| Compound | Symmetry | System | lab value | Method | Atomic volume [Å3/atom] |
|---|---|---|---|---|---|
| Hg4Te2SeS | I-42m | - | - | r2SCAN+rVV10 | 31 |
| YIr3B2 | #191 | - | YIr3B2 (C2/m): volume 13.18 Å³/atom (diffraction) | r2SCAN | 13 |
| NbNi4P2 | P42/mnm | - | - | r2SCAN | 12 |
| Li4Ag4Cd3 | #166 | NM calculation | - | r2SCAN | 17 |